Crystal	Space group	Case	Functional	Remark	Result	lab value
SnSSe	-	sheet, -2% biaxial strain in its plane	HSE06@PBE	doubtful	EA 5.00 eV	-
Sn2SiGeSe8	-	sheet, +1.2% biaxial strain in its plane	PW91	-	EA 5.72 eV	-
4H-ZnS	P63mc	-1.5% biaxial strain in the (0001) plane	Stillinger-Weber (force field)	-	atomic volume 19.5 Å^3/atom	unstrained ZnS (4-layer polytype, P63mc): volume = 19.81 Å³/atom (diffraction)
Nb2CN	R-3m	(0001) plane strained biaxially by +1.2%	DFT-LDA	-	DOS near EF (about ±0.2 eV) 0.440 states/eV per atom; elastic strain energy 4.734 meV/atom; average in-plane stress (tensile positive) 6.054 GPa	-
WSnSe4	P-6m2	(0001) plane strained biaxially by -2.4%	DFT-LDA	doubtful	elastic strain energy 7.813 meV/atom	-
ordered Ba0.5Ca0.5HfO3	Fm-3m	-	PBEsol+U	-	atomic volume 14.0 Å^3/atom	-
Mg3SeTe2	P3m1	+0.5% biaxial strain in the (0001) plane	DFT (PBEsol)	-	atomic volume 31.0 Å^3/atom	-
Ba2SrTi3O9	Pmm2	uniaxial strain ∥ [010]: +2%	MACE-MPA-0 (machine-learned potential)	-	atomic volume 13.1 Å^3/atom	-
Cd2ReC2	Imm2	-	DFT (PBEsol)	-	atomic volume 18.4 Å^3/atom	-
La2AlTaO7	Cmmm	-	SevenNet-0+D3(BJ) (machine-learned potential)	-	formation energy per atom -2.88 eV per atom	-
Ta2VC2	R-3m	-	DFT (PBEsol)	-	density of states at the Fermi level 0.336 states/eV per atom	-
Ba2YCu3O8	P4/mmm	(001) plane strained biaxially by +1%	DFT (PBEsol)	-	DOS near EF (about ±0.4 eV) 0.531 states/eV per atom; elastic strain energy 2.271 meV/atom; average in-plane stress (tensile positive) 3.283 GPa	-